Calculated properties

Calculations on N(C) in orthorhombic AlCTi₃ (Cmcm, no. 63) (1-in-6 replacement) with HSEsol yield a density of electronic states g(E) within roughly 0.4 eV on either side of the Fermi level of 0.471 states/eV per atom.

With PET-OMat-S (machine-learned potential), we obtain for In(Cd) in trigonal Al₂CdO₆Sn (P-3m1, no. 164) (1-in-4 replacement) (remark: doubtful: it relaxed to a cell whose proportions differ from the given one's by over 8%) a substitutional energy of -1.95 eV.

With rVV10, we obtain for orthorhombic B₂TiW (Amm2, no. 38) a density of electronic states g(E) within roughly 0.2 eV on either side of the Fermi level of 0.210 states/eV per atom and a Fermi velocity averaged over the Fermi surface of 4.781 10⁵ m/s.

Calculations on a (11-20) film of Mn₃N (approximately 8 Å thick, with Fe on the outermost Mn sites) with DFT (r2SCAN) (remark: doubtful) yield a calculated energy gap of 0.00 eV.

With MS1, we obtain for a (110) film of MoRu3Si2 (about 8 Å thick (on the ordered crystal's own axes), with Pt for the outermost Ru) a density of electronic states g(E) within roughly 0.2 eV on either side of the Fermi level of 0.533 states/eV per atom.

With DFT (r2SCAN), we obtain for Ti2Al3 (I4/mmm) a volume of 16.4 Å³ per atom.

Calculations on the (100) orthorhombic PdTa₃ surface (Cmmm, no. 65) (8.6 Å thick layer) with mBEEF yield a density of electronic states g(E) within roughly 0.2 eV on either side of the Fermi level of 1.028 states/eV per atom.

With r2SCAN+SOC, we obtain for Ga(Ge) in tetragonal Al₃Au₄GeSr₂ (P-4m2, no. 115) (1-in-4 replacement) (remark: doubtful: it includes the strain energy of another functional's geometry) a substitutional energy of -0.46 eV.

Calculations on Eu substituting for Ba in Ba2MgAu6Al (R-3m) (1 in 6) with DFT (PBEsol) yield a substitutional energy of 0.43 eV.

Calculations on a (010) film of Ag₂In₅Sr (film thickness ~12 Å, plane indexed on the ordered lattice, Tl replacing the outermost In atoms) with hybrid DFT (HSE06) yield a calculated energy gap of 0.00 eV.

Calculations on the (11-20) trigonal AlF₆LiRb₂ surface (P-3m1, no. 164) (11.7 Å thick layer) with sX-LDA yield an E_vac − E_CBM of 1.54 eV.

Calculations on Au(Ni) in L12 Ni₃Pt (Pm-3m, no. 221) (1-in-24 replacement) with r2SCAN+rVV10 yield a substitutional energy of 0.70 eV.

Calculations on trigonal Ir₂Pt (P-3m1, no. 164) with hybrid DFT (HSE06) yield a density of electronic states g(E) within roughly 0.2 eV on either side of the Fermi level of 0.849 states/eV per atom and a Fermi velocity averaged over the Fermi surface of 6.146 10⁵ m/s.

Calculations on the (110) CsCl-type CaHg surface (13.1 Å thick layer) with CHGNet 0.3.0 (machine-learned potential) yield a surface energy σ of 0.33 J/m².

Calculations on Sn(Si) in hexagonal CaSiZn (P6₃/mmc, no. 194) (dopant: Sn, 12.5%) with DFT (r2SCAN) yield a cell parameter a of 4.237 Å, a unit cell dimension c of 8.322 Å, a doped-site bond distance d_avg, averaged over the 3 nearest neighbours of 2.568 Å and a relative change in mean atomic volume of 2.459 %.

Calculations on In3GaP2Sb2 (P3m1) with DFT (r2SCAN) yield an E_form of -0.25 eV per atom.

With DFT (PBEsol), we obtain for rhombohedral CdCN₂ (cadmium cyanamide) (R-3m, no. 166) a volume of 13.0 Å³ per atom. As measured, it has a volume of 13.10 Å³/atom (diffraction).

Calculations on rhombohedral O₆SbSr₂Y (R-3, no. 148) with DFT (PBEsol) (remark: doubtful) yield a hole effective mass mh* harmonically averaged over directions of 3.542 m_0.

With DFT (r2SCAN), we obtain for monoclinic AgAuIn₆Ni₄ (P2/m, no. 10) a cell parameter a of 5.317 Å, a unit-cell parameter b of 8.975 Å and a unit cell dimension c of 5.420 Å.

With PET-OMat-S (machine-learned potential), we obtain for Co(Fe) in tetragonal Cu₄FeS₄ (I-42m, no. 121) (1-in-4 replacement) a substitutional energy of 0.42 eV.

With r2SCAN+SOC, we obtain for Nb substituting for W (next to 6 V and 2 W) in V3W5 (Im-3m) (1 in 20) a substitutional energy of 0.29 eV.

Calculations on the (010) monoclinic AuFeLa₃ surface (C2/m, no. 12) (7.7 Å thick layer) with hybrid DFT (HSE06) (remark: doubtful: it includes the strain energy of another functional's geometry) yield a surface energy σ of 0.95 J/m².

Calculations on the (001) monoclinic Br₂CsIn surface (C2/c, no. 15) (16.7 Å thick layer) with sX-LDA yield a calculated energy gap of 2.53 eV.

With PET-MAD-S 1.6 (machine-learned potential), we obtain for cubic AgRa₂ReS₆ (Fm-3m, no. 225) an arithmetic mean of the Voigt and Reuss shear moduli of 14.86 GPa, an isotropic Young's modulus in the Voigt–Reuss–Hill (VRH) scheme of 40.89 GPa, a C11 of 70.95 GPa, a C12 of 46.88 GPa, a C44 of 17.11 GPa and a max. Γ phonon freq. (computed cell) of 398.5 cm-1.